First-principles data

In experiments on Cu (Fm-3m), the volume is 11.79 Å³/atom (293 K, diffraction). When Cu (space group Fm-3m) is calculated with PET-OMat-S (machine-learned potential), the mean atomic volume is 11.8 Å^3/atom.